Calculations on K1 La1 O2 (No. 166) with PBEsol yield an a-axis lattice constant of 3.691 Å, a cell parameter along the c axis of 18.50 Å, a volumetric mass density of 4.794 g/cm3, an average nearest-neighbor distance of 2.543 Å, a minimum first-shell distance around O of 2.440 Å and a longest O bond length in the first coordination shell of 2.440 Å. Measurements on K1 La1 O2 (R-3m) find a = 3.7, c = 18.71 Å (diffraction) and a density of 4.68 g/cm³ (α-NaFeO2 type, powder, directly measured, not X-ray density).

With rVV10, we obtain for Ge3 Se1 Sn2 Te4 (No. 160) (-2.4% biaxial strain parallel to (112̄0)) a computed smallest valence-to-conduction band gap at the same k-point of 0.476 eV.

Calculations on Al1 In3 N3 P1 (No. 156) with MN15-L yield a computed bandgap energy of 0.00 eV.

Calculations on Cu1 In1 Sb1 (No. 216) with PET-OMat-S (machine-learned potential) yield a mean atomic volume of 22.9 Å³ per atom.

With LDA, we obtain for L12 NbRh₃ (remark: without LO-TO splitting) a top zone-centre optical mode of 221 cm-1.

Calculations on Ba1 Cu3 Pd2 (No. 191) with SG4 yield an average DOS within approximately ±0.2 eV of the Fermi level of 0.306 states/eV per atom.

Calculations on Hf1 Mn2 O6 (No. 162) with HSE06 (remark: not the ground state; doubtful) yield an electron band mass of 0.83 m_e.

With PET-OMAD-S (machine-learned potential), we obtain for Ag1 Pd1 Zr1 (No. 107) a lowest zone-centre optic mode frequency (negative when imaginary) of 132.5 cm-1.